Simulation summary

| Formula | Symmetry | Functional | Result | lab value |
|---|---|---|---|---|
| AlFeGaTa6 | P-6 | AM05 | density of states within about 0.2 eV of the Fermi level 0.595 states/eV per atom | - |
| octafluoronaphthalene (C10F8) | - | HSE06+D3(BJ) | volume 13 Å³ per atom | volume 11.76 Å³/atom (100 K, diffraction) |